[r²SCAN with the RPA's correction] MgCr2N3 (P-3m1), neutral N vacancy: RPA-corrected nitrogen vacancy formation energy = 0.93 eV
[r²SCAN+rVV10] NaBa2Cr4P4 (I4mm): volumetric mass density = 4.59 g/cc, E_hull (compound itself excluded from the hull) = 52 meV atom⁻¹, cohesive energy = 3.89 eV atom⁻¹, density of states at the Fermi level = 0.52 per eV per atom
[HSE] alpha-cuprous aluminum tetrachloride: theoretical energy band gap = 4.56 eV [expt.: optical gap = 4.39 eV (powder, diffuse reflectance)]
[r²SCAN] Cs₂SrSiO₄ (P2₁/m, No. 11): net magnetic moment μ = 0.00 Bohr magnetons per atom
[HSE] Ag₇MgAl₇RuF₃₂ (P1, No. 1): theoretical energy band gap = 3.04 eV
[r²SCAN] Sr2LaCu2O7 (I4/mmm): volumetric mass density = 6.24 g/cc, E_hull (compound itself excluded from the hull) = 16 meV atom⁻¹, cohesive energy = 5.07 eV atom⁻¹, density of states at the Fermi level = 0.17 per eV per atom
[r²SCAN+rVV10] NaAl₇Ge (P4/nmm, No. 129): formation energy from the elements = -0.05 eV atom⁻¹
[r²SCAN] Li2MgAl2S5 (P21): mean atomic volume = 20.4 Å^3/atom
[r²SCAN] Mn₈CoNiPt₆ (P4₂/mcm, No. 132): volumetric mass density = 12.67 g/cc, E_hull (compound itself excluded from the hull) = 51 meV atom⁻¹, cohesive energy = 4.92 eV atom⁻¹, density of states at the Fermi level = 0.18 per eV per atom
[r²SCAN] ScHf₃N₄ (Cmmm, No. 65): theoretical energy band gap = 0.00 eV
[r²SCAN+rVV10] Sn3SiS8 (C2/m): shear modulus = 21 GPa, tensile modulus = 51 GPa
[r²SCAN] Zr3In2C2 (P-3m1): volumetric mass density = 6.90 g/cc, cohesive energy = 6.07 eV atom⁻¹, density of states at the Fermi level = 0.358 per eV per atom
[r²SCAN] CaYCu₄Be₃Al₃ (C2, No. 5): theoretical energy band gap = 0.00 eV
[r²SCAN+U] nickel orthovanadate (P4₃32, No. 212): volumetric mass density = 4.83 g/cc, E_hull (compound itself excluded from the hull) = 15 meV atom⁻¹ [expt.: Ni3V2O8 (Cmce): density = 4.86 g/cm³ (powder, X-ray density, X-ray and neutron diffraction)]
[r²SCAN] CuAl₃O₆ (R3, No. 146): mean atomic volume = 8.7 Å^3/atom
[r²SCAN] (11-20) SrAl₂ThO₆ surface (R32, No. 155): γ_surf = 1.47 J/m^2
[r²SCAN+U] NaMn2FeO6 (C2/m) (remark: the magnetic order is undecided): net magnetic moment μ = 0.10 Bohr magnetons per atom
[r²SCAN] NbGa3 (I4/mmm), (001) surface: γ_surf = 1.49 J/m^2
[PBE0] LaSbO₃ (Pnma, No. 62): mean atomic volume = 16.9 Å^3/atom
[HSE] AgP3O8 (P-1): theoretical minimum direct band gap = 4.79 eV, theoretical band gap in the presence of spin-orbit coupling = 4.43 eV
[r²SCAN] Hf₂Zr₆C₇ (Fm-3m, No. 225): bulk modulus K = 213 GPa
[LDA] B1 gallium nitride: theoretical energy band gap = 0.59 eV [expt.: GaN (P63mc): band gap = 3.39 eV (bulk)]
[PBEsol against the same mixture relaxed again] CuMo₂N₃ (P-6m2, No. 187), compare: mixture: formation energy with respect to competing phases (PBEsol) = 30 meV atom⁻¹
[r²SCAN] Ti3Zn2N2 (P-3m1) (remark: the magnetic order is undecided): net magnetic moment μ = 0.00 Bohr magnetons per atom
[G0W0 with spin-orbit coupling] Bi₄O₇ (P-1, No. 2): theoretical energy band gap = 2.35 eV [expt.: band gap = 1.82 eV (powder, UV-vis diffuse reflectance)]
[r²SCAN] Co₄Sn₇Ge (Amm2, No. 38): volumetric mass density = 8.95 g/cc, E_hull (compound itself excluded from the hull) = 144 meV atom⁻¹, cohesive energy = 3.67 eV atom⁻¹, density of states at the Fermi level = 0.31 per eV per atom
[r²SCAN+U] MnTi₃O₈ (Cmmm, No. 65): maximum magnetic moment on an individual atom = 2.60 Bohr magnetons, μ_0M_s = 0.00 T, E(lowest non-FM order) − E(FM) = -5 meV per magnetic atom
[HSE] Y₂Po₃ (Fddd, No. 70): theoretical energy band gap = 0.94 eV
[r²SCAN] NaMn₇Ir₆As (P4/nmm, No. 129): net magnetic moment μ = 0.00 Bohr magnetons per atom
[r²SCAN] Y4Ir3 (I-43d), (211) surface: γ_surf = 1.27 J/m^2
[r²SCAN] Mg7Ge9O24 (P1): volumetric mass density = 4.36 g/cc, E_hull (compound itself excluded from the hull) = 41 meV atom⁻¹, cohesive energy = 5.10 eV atom⁻¹
[r²SCAN] Ta₃VOs₄Ir₄Zn₄ (P-43m, No. 215): net magnetic moment μ = 0.00 Bohr magnetons per atom